Calculated properties

AM05 run on Ba6SbB3S12 in P2_1/c, #14 finished: cell volume per atom = 25.2 Å³ per atom [observed: volume = 25.59 Å³/atom (293 K, diffraction)]
vdW-DF-cx run on ZnCs2Ge3Te8 in P2_12_12_1, #19 finished: enthalpy of formation = -0.39 eV per atom
vdW-DF-cx run on InBiBa2S5 in Cmc2_1, #36 finished: calculated minimum vertical gap between the valence and conduction bands = 1.73 eV
PBEsol-1/2 run on iron pyrite (FeS2), based on the r2SCAN crystal structure finished: calculated minimum vertical gap between the valence and conduction bands = 1.65 eV
BEEF-vdW run on FeSi-type OsSi in P213 finished: cell volume per atom = 13.7 Å³ per atom [observed: volume = 13.22 Å³/atom (diffraction)]
r2SCAN+rVV10 run on RhCeAs in Pnma, #62 finished: spin magnetic moment of Ce = 0.28 μB
G₀W₀@HSE06 run on ZnCs2Ge3Se8 in P2_12_12_1, #19, using the r2SCAN-rVV10 relaxed structure finished: calculated minimum vertical gap between the valence and conduction bands = 3.06 eV [observed: band gap = 2.31 eV (orthorhombic)]
HSEsol run on dimorphite (As4S3) finished: polycrystalline shear modulus G = 3.24 GPa, E_iso = 8.16 GPa, Poisson's ratio (polycrystalline average) = 0.258, stiffness matrix element C11 = 10.9 GPa, stiffness matrix element C12 = 4.0 GPa, stiffness matrix element C13 = 3.5 GPa
r2SCAN+rVV10 run on layered CoLiO2 finished: cohesive energy (Ec) = 4.87 eV per atom
B3LYP run on ZrW2O8 in P213 finished: bulk modulus = 95 GPa [observed: bulk modulus = 72.5 GPa (cubic)]
B3LYP run on baghdadite (ZrCa3Si2O9) (remark: of the electrons alone, at long wavelengths) finished: index of refraction (n) = 1.72, birefringence = 0.0291 [observed: refractive index = 1.658 (baghdadite, at 589 nm, middle principal value)]
PBE run on C15 Zn2Zr in Fd-3m, #227 finished: net spin moment = 0.29 Bohr magnetons per atom [observed: saturation moment per atom = 0.04 μB (magnetization measurement)]
vdW-DF3-opt2 run on tetragonal CeC2 in I4/mmm finished: cell volume per atom = 14.7 Å³ per atom [observed: volume = 16.21 Å³/atom (diffraction)]
HSE06, corrected for spin-orbit coupling run on Tl6SI4 in P4/mnc, #128 finished: calculated minimum vertical gap between the valence and conduction bands = 2.10 eV [observed: band gap = 2.04 eV (direct)]
PBEsol+U run on CoBr2 in P-3m1, #164 (remark: on the crystal relaxed again in that, with a U of 3.32 eV on Co) finished: static εr = 6.3
LDA run on alpha-MoMnO4 (remark: it relaxed far from the starting structure; in its own antiferromagnetic order) finished: net spin moment = 0.00 Bohr magnetons per atom